DFT results

Q: What does SevenNet-l3i5 (machine-learned potential) give for monoclinic Al₂GaB₂N₅ (Cm, #8)?
A: The polycrystalline shear modulus in the Voigt-Reuss-Hill approximation is 142.3 GPa and the VRH-averaged elastic modulus E is 353.4 GPa.

Q: What does PBE give for the (100) facet of orthorhombic TiZrO₄ (Pmma, #51) (3.9 Å film)?
A: The electron affinity is 4.34 eV.

Q: What does r2SCAN give for a freestanding sheet of Ga₆Te₃Se₂S (remark: doubtful)?
A: The ionization potential is 5.64 eV.

Task: estimate the PBEsol result for wurtzite GaAs.
Answer: average volume per atom 23.0 A^3/atom
As measured, GaAs (F-43m) has a volume of 22.59 Å³/atom (diffraction).

Q: What does rev-vdW-DF2 give for a sheet of PbGePBr (Pmn21) (2 layers)?
A: The cleavage energy is 0.33 J/m².

Task: estimate the PBEsol result for a neutral As vacancy in Al2AsSb (P-4m2) (32-atom cell, from the pure elements).
Answer: E_f 3.61 eV

Task: estimate the PBE result for Pt substituting for Ir in IrSn2 (Fm-3m) (25% Pt).
Answer: a-axis lattice constant 6.461 Å, mean dopant–neighbour distance over the 8 closest atoms 2.823 Å and relative change in volume per atom 1.063 %

Task: estimate the PBEsol result for a freestanding sheet of InS.
Answer: ionization potential 6.40 eV

Task: estimate the optB88-vdW result for the (11-20) facet of rhombohedral BaHfSbBi (R3m, #160) (6.6 Å film) (remark: doubtful: it includes the strain energy of another functional's geometry).
Answer: surface formation energy 0.77 J/m²

Q: What does PBEsol give for the (100) surface of NaSn2 (Fmmm) (9.3 Å film)?
A: The computed band gap is 0.00 eV.

Task: estimate the MACE-MPA-0 (machine-learned potential) result for the (11-20) facet of hexagonal MoSiC₂ (P6₃mc, #186) (7.8 Å film).
Answer: surface formation energy 2.13 J/m²

Q: What does PBE0 give for the (11-20) facet of rhombohedral AlInSc₂N₄ (R-3m, #166) (4.7 Å film)?
A: The ionization potential is 4.53 eV.

Q: What does MACE-MPA-0 (machine-learned potential) give for monoclinic Al₁₀InMg (C2/m, #12)?
A: The average volume per atom is 17.6 A^3/atom.

Q: What does PBEsol give for the (10-10) facet of trigonal NbZr₂C₂N (P-3m1, #164) (11.2 Å film)?
A: The computed band gap is 0.00 eV.

Task: estimate the PBE result for the (110) surface of CdCu2 (I4/mmm) (8.7 Å film).
Answer: density of states within about 0.2 eV of the Fermi energy 0.336 states/eV per atom

Q: What does PBE give for the (110) surface of V2CB (P4/mmm) (6.3 Å film)?
A: The surface formation energy is 1.38 J/m².